Q: What does r2SCAN+D4 give for CdAl4P4S [R3m]?
A: The electron band mass is 0.35 m₀.

Q: What does BEEF-vdW give for rhombohedral Y2TeSe [R3m, rhombohedral] (+1.5% axial strain along [11-20] at fixed cross-section) (remark: doubtful)?
A: The ⟨vF⟩ is 2.682 10⁵ m/s.

Task: estimate the PBEsol result for rhombohedral Sc2CO [R-3m, rhombohedral].
Answer: E_f -1.86 eV per atom

Q: What does PET-MAD-S 1.6 (machine-learned potential) give for hexagonal LaTeF [P63/mmc, hexagonal]?
A: The elastic tensor component C44 is 31.64 GPa, the Poisson's ratio νH in the Hill approximation is 0.289, the polycrystalline P-wave velocity is 4.189 km s⁻¹, the isotropic aggregate VS is 2.283 km s⁻¹ and the elastic Debye temperature θD is 262.2 K.

Q: What does PBEsol give for trigonal K3ClI2 [P-3m1, trigonal]?
A: The mean atomic volume is 38.0 Å^3/atom.

Q: What does BEEF-vdW give for monoclinic Ti2SSe3 [Pm, monoclinic] (+3% axial strain along [100] at fixed cross-section)?
A: The calculated Eg is 0.00 eV.

Q: What does HISS give for orthorhombic Be4Te3Se [Amm2, orthorhombic] (+3% equibiaxial strain in (010))?
A: The calculated lowest direct bandgap is 2.568 eV, the strain energy is 13.39 meV per atom and the average in-plane normal stress (+ tensile, − compressive) is 3.169 GPa.

Q: What does GAM give for orthorhombic Co4AlIn2Ge [Pmmm, orthorhombic] (+4.5% equibiaxial strain in (001))?
A: The magnetization M is 0.38 μ_B/atom.

Task: estimate the r²SCAN result for tetragonal Ta3Nb4 [I4/mmm, tetragonal] (-2.4% equibiaxial strain in (001)).
Answer: mean atomic volume 17.7 Å^3/atom

Q: What does PBEsol give for trigonal BaSr2Mg6N6 [P-31m, trigonal]?
A: The polycrystalline P-wave velocity is 6.812 km s⁻¹, the isotropic aggregate VS is 4.122 km s⁻¹ and the elastic Debye temperature θD is 553.5 K.

Q: What does PBEsol give for orthorhombic Zr2NbCo2 [Immm, orthorhombic]?
A: The E_f is -0.27 eV per atom.

Q: What does HSE06 give for Ag2S3Mo3O16 [C2]?
A: The calculated lowest direct bandgap is 3.347 eV.

Task: estimate the HSE06 result for monoclinic Cd2SSe [Cm, monoclinic].
Answer: a 15.70 Å, cell parameter along the b axis 4.258 Å, c lattice constant 7.376 Å, density 5.125 g/cm^3, average nearest-neighbor distance 2.580 Å and β (conventional cell) 118.0 degrees

Q: What does r2SCAN+D3(BJ)-ATM give for FrYSe2 [R-3m]?
A: The electron band mass is 0.46 m₀.

Task: estimate the MACE-MPA-0 (machine-learned potential) result for orthorhombic SrYZn4 [Immm, orthorhombic].
Answer: polycrystalline shear modulus in the Voigt-Reuss-Hill approximation 24.74 GPa, Hill-averaged Young's modulus 62.37 GPa, Poisson's ratio νH in the Hill approximation 0.261, polycrystalline P-wave velocity 3.785 km s⁻¹, isotropic aggregate VS 2.154 km s⁻¹ and elastic Debye temperature θD 251.6 K

Task: estimate the optB88-vdW result for tetragonal Rb2KTcO4 [I-4, tetragonal] (under an applied pressure of 10 GPa).
Answer: calculated Eg 1.03 eV

Q: What does r2SCAN+rVV10 give for monoclinic In2Ga2Se3Te [Cm, monoclinic] (under biaxial strain of +2% in the (100) plane, other dimensions fixed)?
A: The strain energy is 7.090 meV per atom and the average in-plane normal stress (+ tensile, − compressive) is 1.912 GPa.

Q: What does r²SCAN give for tetragonal Cu2GeSiAs4 [I-42m, tetragonal]?
A: The softest optical mode frequency at q = 0 (negative if unstable) is 88.08 cm-1.

Q: What does HISS give for monoclinic HgPb2ICl3 [Cm, monoclinic] (remark: doubtful: the cell and its end members may not have kept one structure)?
A: The ΔH_mix relative to HgPb2Cl4 (C2/m) and HgPb2I4 (C2/m) is 6.729 meV per atom.

Task: estimate the HSE06 result for cubic Ca3InO [Pm-3m, cubic].
Answer: electronic DOS in a window of about ±0.2 eV centered on the Fermi energy 0.509 states/eV per atom

As measured, Hg0.8Cd0.2Te (alloy, F-43m) has a Young's modulus of 48.1 GPa (single crystal, (111) face, Bridgman-grown).
Q: What does PET-OMAD-S (machine-learned potential) give for tetragonal CdHg4Te5 [I-4, tetragonal]?
A: The polycrystalline shear modulus in the Voigt-Reuss-Hill approximation is 9.73 GPa, the Hill-averaged Young's modulus is 26.89 GPa, the elastic tensor component C11 is 48.21 GPa, the elastic tensor component C12 is 30.91 GPa, the elastic tensor component C13 is 35.00 GPa and the elastic tensor component C33 is 44.40 GPa.

Q: What does PBEsol give for cubic Na3BiS4 [I-43m, cubic] (lattice parameters set to Na3SbS4 values)?
A: The calculated Eg is 0.65 eV.

Task: estimate the PET-MAD-S 1.6 (machine-learned potential) result for tetragonal Y4Ga2N [I4/mmm, tetragonal].
Answer: elastic tensor component C44 31.76 GPa, Poisson's ratio νH in the Hill approximation 0.260, polycrystalline P-wave velocity 5.051 km s⁻¹, isotropic aggregate VS 2.876 km s⁻¹ and elastic Debye temperature θD 332.6 K

Task: estimate the rVV10 result for ZnBiI [Cmcm] (-0.8% uniaxial strain along [001]) (remark: without LO-TO splitting).
Answer: highest phonon wavenumber at q = 0 (without LO–TO splitting) 175 cm-1

Q: What does LDA give for rhombohedral LiMgSeI [R3m, rhombohedral]?
A: The calculated lowest direct bandgap is 2.712 eV.

Task: estimate the HISS result for SrMg2Al2 [I4/mmm].
Answer: calculated Eg 0.00 eV

Q: What does PBEsol give for tetragonal HfCrAg [P4/nmm, tetragonal] (remark: without LO-TO splitting)?
A: The highest phonon wavenumber at q = 0 (without LO–TO splitting) is 341 cm-1.

Experiment gives BaMoO4 (I41/a) a density of 4.975 g/cm³ (scheelite) and a = 5.585, c = 12.829 Å (powder XRD).
Task: estimate the r²SCAN result for tetragonal barium molybdate.
Answer: density 4.908 g/cm^3, average nearest-neighbor distance 1.935 Å, a 5.616 Å, c lattice constant 12.76 Å and average bond length from Ba to its 8 closest atoms 2.769 Å

Task: estimate the HSE06 result for hexagonal strontium disilicide [P63mc, hexagonal] (lattice parameters set to BaSi2 values).
Answer: electronic DOS in a window of about ±0.2 eV centered on the Fermi energy 0.109 states/eV per atom

Task: estimate the PBEsol result for monoclinic SbGa3NAs3 [Pm, monoclinic].
Answer: elastic Debye temperature θD 256.1 K

Task: estimate the HISS result for orthorhombic MgRuAl [Pmmm, orthorhombic] (remark: without LO-TO splitting).
Answer: highest phonon wavenumber at q = 0 (without LO–TO splitting) 404 cm-1

Q: What does LDA (VWN) give for orthorhombic IrGa2 [Immm, orthorhombic]?
A: The electronic DOS in a window of about ±0.4 eV centered on the Fermi energy is 0.416 states/eV per atom.